Calculated properties

With G0W0 from r²SCAN, we obtain for AgNbO₃ in Pbcm, No. 57 (at the r²SCAN equilibrium geometry) a calculated least direct gap of 3.42 eV. Measurements on AgNbO3 (Pbcm) find a band gap of 2.8 eV (polycrystal, UV-vis absorption).

Calculations on pyrochlore Sn₂Ta₂O₇ with vdW-DF2 yield a lattice constant a of 10.893 Å. When Sn2Ta2O7 (Fd-3m) is measured, a = 10.47 Å (diffraction).